First-principles data

Compound	Symmetry	System	Method	Remark	Result	experimental value
SnGeSi$_{2}$O$_{8}$	Imm2	-	PBEsol	-	formation enthalpy -2.15 eV per atom	-
NbSn$_{2}$SSe$_{5}$	-	two-dimensional structure, -2% in-plane biaxial strain	PBE	-	mean distance to the closest neighbouring atom 2.597 Å; out-of-plane distance between the outermost atoms 3.447 Å; min. S–1NN distance 2.582 Å; distance from S to its farthest first-shell neighbor 2.617 Å	-
GaAl$_{3}$As$_{3}$Sb	Cm	sheared by +4.5% between the [001] and [010] axes	LDA	-	mean distance to the closest neighbouring atom 2.453 Å; min. As–1NN distance 2.421 Å; distance from As to its farthest first-shell neighbor 2.496 Å	-
NaBiSn$_{2}$O$_{6}$	P4mm	pressure: 1.5 GPa	r2SCAN	-	unit-cell edge length a 5.732 Å; lattice constant c 4.067 Å; volumetric mass density 7.025 g/cm³; mean distance to the closest neighbouring atom 2.100 Å; min. Na–1NN distance 2.591 Å; distance from Na to its farthest first-shell neighbor 2.894 Å	-
Mn$_{4}$Se$_{3}$Te	Pmm2	under uniaxial strain of -3.6% in the [100] direction	PBE	-	distance from Mn to its farthest first-shell neighbor 3.266 Å; average strain perpendicular to the loading direction 1.052 %	-
KTaO$_{3}$	R$\bar{3}$	-	LDA	doubtful: it includes the strain energy of another functional's geometry	formation enthalpy -2.96 eV per atom	KTaO3 (perovskite, Pm-3m): formation enthalpy = -1408 kJ/mol (powder, calorimetry)
V$_{2}$Cu$_{2}$Al$_{3}$Ge$_{5}$	Cmcm	-	PBE	-	cell volume per atom 16.1 Å^3/atom	-
βII-Li$_{3}$VO$_{4}$	-	pressure: 6 GPa	PBEsol	-	distance from V to its farthest first-shell neighbor 1.711 Å; volume strain ε$_{V}$ -7.354 %	-
Ga$_{2}$BP$_{3}$	Imm2	pressure: 10 GPa	r2SCAN	-	CBM effective mass 0.32 m_0	-
KBiF4	R-3m	-	r2SCAN	-	unit-cell edge length a 4.134 Å; lattice constant c 20.74 Å; volumetric mass density 5.258 g/cm³; mean distance to the closest neighbouring atom 2.378 Å	-
rhombohedral CdSnO$_{3}$	-	under uniaxial strain of +1.6% in the [0001] direction	LDA	-	CBM effective mass 0.15 m_0	-
C	Fd$\bar{3}$m	-	LDA	-	cell volume per atom 5.5 Å^3/atom	volume = 5.67 Å³/atom (323 K, diffraction)
Ruddlesden–Popper Li$_{2}$SrNb$_{2}$O$_{7}$	I4/mmm	(001) plane strained biaxially by +3%, remaining dimensions unchanged	MACE-MPA-0 (machine-learned potential)	-	total energy per atom referenced to zero strain 23.88 meV atom⁻¹; mean biaxial stress (tension positive) 9.441 GPa	-
monoclinic BaBiO3	C2/m	-2.4% biaxial strain in the (010) plane	MACE-MPA-0 (machine-learned potential)	-	cell volume per atom 16.7 Å^3/atom	unstrained BaBiO3 (C2/m): volume = 16.42 Å³/atom (diffraction)
Ni$_{4}$SnSi	P$\bar{6}$m2	-	PBEsol	-	density of states within about 0.2 eV of the Fermi energy 0.574 states/eV per atom	-
PbBaZr$_{2}$O$_{6}$	P4/mmm	under uniaxial strain of -2% in the [100] direction	PET-MAD-S 1.6 (machine-learned potential)	-	cell volume per atom 14.4 Å^3/atom	-